Computed values

K2CdZn2Te4 (space group C2/m) was studied in r2SCAN+rVV10, where its volume per atom equals 31.0 Å3/atom. Within r²SCAN, Ba4MgRe2O12 (space group R3m) is found to have a volume per atom of 14.3 Å3/atom. AgSO3 (space group P21/c) was studied in r²SCAN, where its volume per atom equals 15.2 Å3/atom. C11H13N2O5PZn (space group P21) was studied in r2SCAN+rVV10, where its volume per atom equals 9.6 Å3/atom. AgSbSe2 (space group Cm) was studied in r2SCAN+rVV10, where its volume per atom equals 24.4 Å3/atom. In experiments on Sc3Mn3Al7Si5 (P63/mmc), the volume is 15.24 Å³/atom (299 K, diffraction). Within r²SCAN, Sc3Mn3Al7Si5 (space group P63/mmc) is found to have a volume per atom of 14.7 Å3/atom. Within r2SCAN+rVV10, TlScP2S6 (space group Fdd2) is found to have a volume per atom of 27.4 Å3/atom. SrGa2TiO6 (space group C2/c) was studied in r²SCAN, where its volume per atom equals 14.0 Å3/atom. Within r²SCAN, TmNi2Ge2 (space group I4/mmm) is found to have a volume per atom of 15.5 Å3/atom. FeNi4Pt4 (space group I4/mmm) was studied in r²SCAN, where its volume per atom equals 13.0 Å3/atom. Within r2SCAN+rVV10, AgNpBr4 (space group P2/m) is found to have a volume per atom of 31.1 Å3/atom. IrPd2Sb6 (space group P-31m) was studied in r²SCAN, where its volume per atom equals 23.5 Å3/atom. Cr2Ge2O7 (space group C2/m) was studied in r2SCAN+U, where its volume per atom equals 11.4 Å3/atom. SrHoAgTe3 (space group P21/m) was studied in r2SCAN+rVV10, where its volume per atom equals 31.0 Å3/atom. Fe14ZnGe (space group Cmmm) was studied in r²SCAN, where its volume per atom equals 11.9 Å3/atom. Within r2SCAN+rVV10, Rb2LiPBr6 (space group Fm-3m) is found to have a volume per atom of 28.9 Å3/atom. Within r2SCAN+rVV10, Ba2Sc2Sb2As (space group I4/mmm) is found to have a volume per atom of 32.0 Å3/atom. Within r2SCAN+U, MnHfSnO6 (space group P42nm) is found to have a volume per atom of 11.3 Å3/atom. Within r2SCAN+rVV10, Ag2AuSbTe4 (space group P2/m) is found to have a volume per atom of 26.3 Å3/atom. Ta2Mo3 (space group I4/mmm) was studied in r²SCAN, where its volume per atom equals 16.4 Å3/atom. MgNb4VO12 (space group P1) was studied in r2SCAN+U, where its volume per atom equals 12.2 Å3/atom. Within r²SCAN, MnPd14Ge (space group Amm2) is found to have a volume per atom of 14.9 Å3/atom. Within r²SCAN, K3SiF7 (space group P4/mbm) is found to have a volume per atom of 14.6 Å3/atom. Pd2Cu6Ge (space group C2/m) was studied in r²SCAN, where its volume per atom equals 13.0 Å3/atom. Experimentally, C20H14F4O4 (P-1) has a volume of 10.13 Å³/atom (203 K, diffraction). C20H14F4O4 (space group P-1) was studied in r2SCAN+rVV10, where its volume per atom equals 9.7 Å3/atom. Within r²SCAN, ScCoNi (space group Imma) is found to have a volume per atom of 13.5 Å3/atom. Ni5InSe8 (space group F-43m) was studied in r²SCAN, where its volume per atom equals 19.7 Å3/atom. BaPtPbH2 (space group P63/mmc) was studied in r²SCAN, where its volume per atom equals 19.4 Å3/atom. RbSr4(BO3)3 (space group Ama2) was studied in r²SCAN, where its volume per atom equals 13.6 Å3/atom. Within r²SCAN, AgGe2AsS6 (space group C2/c) is found to have a volume per atom of 22.4 Å3/atom. C11H11ClO3 (space group P21) was studied in r2SCAN+rVV10, where its volume per atom equals 9.9 Å3/atom. Within r²SCAN, Y2HfInN (space group P4/mmm) is found to have a volume per atom of 20.8 Å3/atom.